Calculated properties

compound & symmetry & method & electronic permittivity by r2SCAN & experiment \\
\hline
SrMo2O7 & P2_1/c, no. 14 & DFT (r2SCAN) & 3.30 & - \\
Na4Ga3Ti3O12I & P-43n, no. 218 & DFT (r2SCAN) & 2.79 & - \\
boron trioxide & Cc, no. 9 & DFT (r2SCAN) & 3.02 & - \\
barium iodate & Pbcn, no. 60 & DFT (r2SCAN) & 3.86 & - \\
CdGa2SiP4 & P-42m, no. 111 & DFT (r2SCAN) & 9.78 & - \\
scheelite-type hafnium germanate & - & DFT (r2SCAN) & 4.34 & - \\
Ge2TeI2 & R-3m, no. 166 & DFT (r2SCAN) & 13.57 & - \\
GeSi2 & P4_2/ncm, no. 138 & DFT (r2SCAN) & 12.26 & - \\
Rb3Ca2VMo2O12 & Cc & DFT (r2SCAN) & 2.95 & - \\
Cs2HgSiTe4 & I-42m & DFT (r2SCAN) & 6.20 & - \\
Cu2BeSiSe4 & I-42m & DFT (r2SCAN) & 7.90 & - \\
BaMg(TeO3)2 & R-3, no. 148 & DFT (r2SCAN) & 3.58 & - \\
InPSe2S2 & C2/m, no. 12 & DFT (r2SCAN) & 6.51 & - \\
RbTlSe & R3m, no. 160 & DFT (r2SCAN) & 5.46 & - \\
tantalum oxytribromide & I4/mmm, no. 139 & DFT (r2SCAN) & 3.28 & - \\
Ag2SiSeS2 & Cmc2_1, no. 36 & DFT (r2SCAN) & 6.64 & - \\
LiGe2Br5 & Imm2, no. 44 & DFT (r2SCAN) & 5.09 & - \\
KLaAlNbO6 & F-43m & DFT (r2SCAN) & 4.62 & - \\
CdIn2SnP4 & I-42m, no. 121 & DFT (r2SCAN) & 10.17 & - \\
CuZn2AlSe4 & I-42m, no. 121 & DFT (r2SCAN) & 6.71 & - \\
GaAl2F7 & Pmc2_1, no. 26 & DFT (r2SCAN) & 4.95 & - \\
ZrSn2O6 & Pnnm & DFT (r2SCAN) & 4.25 & - \\
La2ZnO4 & Pnma, no. 62 & DFT (r2SCAN) & 3.88 & - \\
barium metasilicate & P2_12_12_1, no. 19 & DFT (r2SCAN) & 2.84 & - \\
LaAuO2 & R-3m, no. 166 & DFT (r2SCAN) & 4.76 & - \\
trirutile magnesium tantalate & - & DFT (r2SCAN) & 4.68 & - \\
Na2CaMg3Al2S8 & P1, no. 1 & DFT (r2SCAN) & 3.67 & - \\
Mg3BeS4 & P-43m, no. 215 & DFT (r2SCAN) & 4.05 & - \\
Ba7Cd2Zn4Hf4O21 & Cm, no. 8 & DFT (r2SCAN) & 4.01 & - \\
mercury(II) metavanadate & Pbcn, no. 60 & DFT (r2SCAN) & 6.82 & - \\
KVMoO6 & R3m & DFT (r2SCAN) & 5.12 & - \\
CuAlO2 & Pna21 & DFT (r2SCAN) & 4.20 & CuAlO2 (R-3m): electronic permittivity = 3.6 (single crystal, along c, refractive index from interference fringes) \\